Computed values

r2SCAN+D3(BJ) predicts that La2GeBr2 in R-3m has a CBM effective mass of 0.43 m₀.
DFT-PBE gives TaNbN₂ in No. 156 a volume of 13.2 Å³/atom.
DFT-PBE gives PdAu6BiIn2 in P3m1 (remark: doubtful: the k-mesh, or the interpolation on it, may be too coarse) a unit-cell edge length a of 4.602 Å and a unit-cell parameter c of 11.99 Å.
DFT-PBE gives In₃GaPSb₃ in No. 25 (remark: without LO-TO splitting) a highest Γ-point phonon frequency of 269 cm-1.
DFT-PBE predicts that CaLaCu₄Ge₄ in No. 12 has a unit-cell edge length a of 11.10 Å, a b lattice parameter of 4.204 Å, a unit-cell parameter c of 8.383 Å, a crystal density of 6.626 g/cc, an average nearest-neighbour interatomic distance of 2.611 Å and a β (conventional cell) of 112.0 °.
DFT-r2SCAN gives FeNbSe4 in P-6m2 (remark: doubtful: it includes the strain energy of another functional's geometry) an E_form of -0.55 eV per atom.
PET-OMat-S (machine-learned potential) predicts that Li₂Co₃Ni₃C₂ in No. 115 has a C44 of 53.37 GPa.
DFT-PBEsol predicts that Zn₄S₃Se in No. 6 has a CBM effective mass of 0.15 m₀.
DFT-PBEsol predicts that SnMgSe₂ in No. 166 has a volume of 23.6 Å³/atom.
DFT-PBE gives MnFe5Ni6 in P4/mmm a density of states N(E) averaged over approximately E_F ± 0.4 eV of 0.845 states/eV per atom, a near-E_F spin polarization of -11.38 % and a maximum spin magnetic moment on a single atom of 2.629 μ_B.
SevenNet-0 (machine-learned potential) gives Pb3SnSe4 in P4/mmm an incompressibility of 42 GPa.
GFN1-xTB (tight binding) predicts that NiSi in No. 216 (remark: doubtful: the cell is unstable against strain in DFT) has an incompressibility of 130 GPa. Experiment gives NiSi (Pnma) a bulk modulus of 165 GPa (powder, 300 K, synchrotron X-ray diffraction in a diamond anvil cell).
DFT-r2SCAN predicts that α-MoSi₂ has an incompressibility of 219 GPa. Experiment gives it a bulk modulus of 188.7 GPa (tetragonal, 298 K, about 95% dense, 5.966 g/cc).
DFT-PBEsol gives HfCo₂ in No. 227 an E_form of -0.40 eV per atom. Experimentally, it has a formation enthalpy of -118.2 kJ/mol (298 K, direct synthesis calorimetry).
DFT-r2SCAN predicts that PtMn in P4/mmm (remark: not the ground state) has a volume of 15.0 Å³/atom. Measurements on it find a volume of 14.66 Å³/atom (diffraction).
rev-vdW-DF2 predicts that Ca₂LuTaO₆ in No. 123 (remark: doubtful) has a hole effective mass (harmonic mean over directions) of 0.647 m₀.
PBE+D3 gives Li₃Au in No. 225 (remark: without LO-TO splitting) a highest Γ-point phonon frequency of 416 cm-1.
DFT-PBEsol gives Pb2SSe in P3m1 a volume of 33.3 Å³/atom.
MACE-MPA-0 (machine-learned potential) gives HgMgSeTe in No. 160 a C44 of 10.64 GPa, a VRH Poisson's ratio of 0.336, a polycrystalline P-wave velocity of 3.164 km/s, a polycrystalline transverse sound velocity of 1.574 km/s and a θ_D from elastic constants of 165.2 K.
PBE+U gives Gd₄EuGeSi₂ in No. 140 a total magnetic moment per atom of 4.73 Bohr magnetons per atom.
PET-MAD-S 1.6 (machine-learned potential) gives TaNb₄N₅ in No. 8 (ε_[001] = -2%, uniaxial) a volume of 10.8 Å³/atom.
DFT-PBE predicts that MgMn₂Se₄ in No. 227 (remark: doubtful) has a density of states N(E) averaged over approximately E_F ± 0.4 eV of 0.725 states/eV per atom and a near-E_F spin polarization of -58.10 %.
r2SCAN+rVV10 gives GeSb₂S₂Te₂ in No. 160 a hole effective mass (harmonic mean over directions) of 1.155 m₀.
PET-MAD-S 1.6 (machine-learned potential) predicts that BiCl₃ in No. 221 (+2% (001) biaxial strain, out-of-plane dimension fixed) has an E_strain of 8.914 meV per atom and a mean in-plane stress (negative in compression) of 1.715 GPa.
PBE+D3(BJ) gives ZrPtS₂Se₂ in No. 164 an incompressibility of 46 GPa.
rev-vdW-DF2 gives BAs in No. 194 (ε_[112̄0] = +4.5%, uniaxial) (remark: doubtful) a unit-cell parameter c of 7.411 Å.
rev-vdW-DF2 predicts that 2H-Ge (ε_[112̄0] = +1%, uniaxial) has a calculated E_g of 0.00 eV.
DFT-PBEsol gives Au₂ZnSnS₄ in No. 121 (constrained to the Au₂ZnSnSe₄ lattice) a calculated E_g of 0.00 eV.
DFT-r2SCAN predicts that zinc-blende SiGe in F-43m has an E_form of 0.02 eV per atom.
DFT-PBE gives K₈Te₃Se in No. 221 a static ε_r of 6.4.
SevenNet-l3i5 (machine-learned potential) gives Ba2RuNbO6 in P4/mmm (-1.5% biaxial strain in the (110) plane) an E_strain of 5.237 meV per atom and a mean in-plane stress (negative in compression) of -4.097 GPa.
PBE+U gives MnVO₂F₄ in No. 144 a unit-cell edge length a of 5.223 Å and a unit-cell parameter c of 13.34 Å.